First-principles data

compound	symmetry	theory	remark	result	experiment
YCl3	C2/m, no. 12	B3LYP	it relaxed far from the starting structure	volume 52.0 Å³/atom	volume = 31.05 Å³/atom (diffraction)
perovskite YTiO3	Pnma, no. 62	BEEF-vdW	-	isotropic shear modulus 75.4 GPa; isotropic Young's modulus 198 GPa; isotropic Poisson's ratio 0.311; elastic constant C11 293 GPa; elastic constant C12 138 GPa; elastic constant C13 144 GPa	-
NaSi3BO8	P-1	RPBE	-	isotropic shear modulus 44.7 GPa; isotropic Young's modulus 109 GPa; isotropic Poisson's ratio 0.215; elastic constant C11 204 GPa; elastic constant C12 11.5 GPa; elastic constant C13 41.3 GPa	-
cubic Y2O3	Ia-3, no. 206	r2SCAN+rVV10	-	isotropic shear modulus 65.9 GPa; isotropic Young's modulus 173 GPa; isotropic Poisson's ratio 0.311; elastic constant C11 225 GPa; elastic constant C12 116 GPa; elastic constant C13 116 GPa	shear modulus = 67 GPa, Young's modulus = 176 GPa (ceramic), Poisson's ratio = 0.298 (293 K), C11 = 233 GPa (cubic, single crystal, 298 K), C12 = 112.4 GPa (single crystal, 295 K, Brillouin spectroscopy)
cubic perovskite CaTiO3	-	LDA	-	volume 11.0 Å³/atom	CaTiO3 (Pnma): volume = 11.17 Å³/atom (298 K, diffraction)
V5Ge3	I4/mcm, no. 140	vdW-DF-cx	-	lattice constant a 9.483 Å; lattice constant c 4.785 Å	a = 9.566, c = 4.841 Å (polycrystal, powder X-ray diffraction)
NdScO3	Pnma	r2SCAN	-	elastic constant C33 294 GPa; elastic constant C44 89.9 GPa; elastic constant C66 107 GPa	-
body-centered cubic K	-	PBE	-	lattice constant a 5.282 Å	a = 5.33 Å (bcc)
Nb5Si3	I4/mcm, no. 140	r2SCAN+D4	-	volume 16.0 Å³/atom	volume = 16.03 Å³/atom (diffraction)
Ag5SbS4	Cmc2_1, no. 36	vdW-DF-cx	-	formation energy -0.10 eV/atom	-
marshite (CuI)	-	AM05	-	bulk modulus 45 GPa	bulk modulus = 36.6 GPa (powder, high-pressure neutron diffraction)
rock-salt FeO	-	vdW-DF2	in its own antiferromagnetic order	magnetic moment 0.00 μB/atom	-